DFT results

HSE06 hybrid DFT run on HfTi2Cu3 (P-3m1) (remark: doubtful: it includes the strain energy of another functional's geometry) finished: formation energy per atom = -0.07 eV/atom
TASK run on CaMgSi2P4 (I-4) finished: directionally averaged hole effective mass (harmonic mean) = 0.574 m_e
r2SCAN meta-GGA run on TaNbCu3Al3 (P4mm), -1.5% biaxial strain in the (001) plane finished: density of states within about 0.2 eV of the Fermi energy = 0.475 states/eV per atom, total energy per atom referenced to zero strain = 4.588 meV/atom, half-trace of the in-plane stress tensor (compression negative) = -3.466 GPa
PBEsol0 run on AlNbO4 (P21/c) finished: calculated Eg^dir = 3.952 eV
PET-MAD-S 1.6 (machine-learned potential) run on Nb5W (C2/m) finished: bulk modulus B0 = 121 GPa
DFT (PBEsol) run on CuInS2 (P3m1) finished: V/N = 18.9 Å^3/atom [experiment: CuInS2 (I-42d): volume 21.20 Å³/atom (diffraction)]
r2SCAN meta-GGA run on TiSiO4 (I41/a) finished: V/N = 8.9 Å^3/atom
r2SCAN meta-GGA run on PdNi2AgSn2 (Cmmm), under biaxial strain of +1.6% in the (100) plane finished: density of states within about 0.2 eV of the Fermi energy = 0.491 states/eV per atom, total energy per atom referenced to zero strain = 4.054 meV/atom, half-trace of the in-plane stress tensor (compression negative) = 2.350 GPa
PET-OMat-S (machine-learned potential) run on Cd2HgZnS4 (Cm) finished: V/N = 24.7 Å^3/atom
DFT-LDA run on HfSe2 (Pca21) finished: formation energy per atom = -1.23 eV/atom
BLYP run on Ba2GeSe4 (Ama2), ε_biax = -2.4% in the (001) plane, all other strains zero finished: calculated Eg^dir = 2.130 eV
DFT (PBEsol) run on CaNi2Si (Pmmn), constrained to the BaNi2Si lattice finished: lowest zone-center optical phonon frequency (negative if imaginary) = 69.65 cm^-1
r2SCAN meta-GGA run on MgZnPb2Br8 (C2/m) finished: calculated band-gap energy = 3.05 eV
HSEsol run on Si2SnGe (Cc), -2% uniaxial strain parallel to [001] finished: calculated band-gap energy = 0.69 eV
WC run on YPdGa2 (R-3m) finished: calculated band-gap energy = 0.00 eV
r2SCAN+SOC run on CsGaS2-mC16 (C2/c) finished: formation energy per atom = -1.27 eV/atom
HSE06 hybrid DFT run on Zn4S3Te (R3m) finished: calculated band-gap energy = 1.16 eV
PET-OMat-S (machine-learned potential) run on B2 NiMn (Pm-3m), -1.6% uniaxial strain along [110] finished: V/N = 12.3 Å^3/atom [experiment: unstrained NiMn (Pm-3m): volume 13.23 Å³/atom (diffraction)]
MACE-MPA-0 (machine-learned potential) run on Ge3Sn3C2 (R3m) finished: C11 = 78.36 GPa, C12 = 38.83 GPa, C13 = 18.89 GPa, C33 = 49.45 GPa, C44 = -0.64 GPa
DD-RSH-CAM run on Ba2Sc2O5 (C2/m), constrained to the Ba2In2O5 lattice finished: calculated Eg^dir = 6.705 eV
SG4 run on Ba2HfS2Se2 (I4/mmm), under biaxial strain of -1.2% in the (001) plane (remark: without LO-TO splitting) finished: highest optical phonon frequency at Γ = 391 cm^-1
B3LYP run on Ca3SeC3 (P-6m2), -2.25% uniaxial strain parallel to [0001] finished: V/N = 19.2 Å^3/atom
DFT (PBEsol) run on CaRh3Ga2 (P6/mmm) finished: V/N = 16.8 Å^3/atom
PET-MAD-S 1.6 (machine-learned potential) run on Lu2NSeF (C2/m) finished: V/N = 17.4 Å^3/atom
r2SCAN meta-GGA run on BaMgPH (P63mc) finished: calculated band-gap energy = 1.53 eV
HISS run on GaAl3AsP2Sb (Amm2) finished: me* = 0.17 m_e
r2SCAN+D3(BJ) run on AuBO2 (C2/c) finished: V/N = 13.0 Å^3/atom
r2SCAN+rVV10 run on Sr2Ge3Al5 (P-4m2) finished: V/N = 22.1 Å^3/atom
r2SCAN meta-GGA run on Ti3TaCN3 (P4/mmm) finished: crystal density = 7.901 g/cm³, mean nearest-neighbor separation = 2.148 Å, unit cell dimension a = 4.296 Å, lattice constant c = 4.311 Å, mean Ta-site bond distance (CN = 6) = 2.151 Å
DFT (PBEsol) run on In2SbBi (I-42d) finished: formation energy per atom = -0.01 eV/atom
HSE06+D3 run on H4GeNCl3 (R3), under 2 GPa pressure finished: relative volume change = -15.15 %
DFT-LDA run on TaPbSe2 (P-6m2) finished: density of states within about 0.4 eV of the Fermi energy = 0.426 states/eV per atom